Calculations on magnesium antimonate (MgSb2O6) (space group Cmmm, no. 65) with GGA-PBE yield a calculated band gap of 0.23 eV. Measurements on MgSb2O6 (P42/mnm) find an optical gap of 4.05 eV (the middle of three measurements from 3.86 to 4.3 eV, at an unstated temperature).
With GGA-PBEsol, we obtain for Nb2WCrN4 (space group Amm2, no. 38) (-2% isotropic strain within the (001) plane) a calculated band gap of 0.00 eV.